hexagonal DyI3 (dysprosium iodide) (P6_3/mcm) by rev-vdW-DF2 -> volume 43 Å³/atom
monoclinic AuLiO2 (C2/m) by PBEsol -> volume 11 Å³/atom
orthorhombic CdBaS2 (Pnma) by HSE06 -> calculated band gap 2.8 eV
tetragonal ZnIn2S4 (ZIS) (I-4) by r2SCANh -> calculated band gap 2.7 eV; vs measured: ZnIn2S4 (phase not stated): band gap = 2.2 eV
tetragonal Bi2CuO4 (copper bismuth oxide) (I422) by r2SCAN+rVV10 -> largest atomic moment 0.33 μB, magnetisation 0.00 T, size of the spin polarisation at Fermi level 0.0 %; vs measured: Bi2CuO4 (P4/ncc): ordered moment = 0.85 μB (for Cu, by neutron diffraction)
Sc3Ni3In4 (Im-3m) by r2SCAN -> volume 19 Å³/atom
TiNiSi-type NiMnSi by PBE -> net magnetic moment 0.9 μB/atom; vs measured: net moment = 0.873 μB/atom
hexagonal Rb3Te2S (P-62m) by r2SCAN+rVV10 -> density 3.57 g/cm³, energy above competing phases 37 meV/atom, cohesive energy 2.79 eV/atom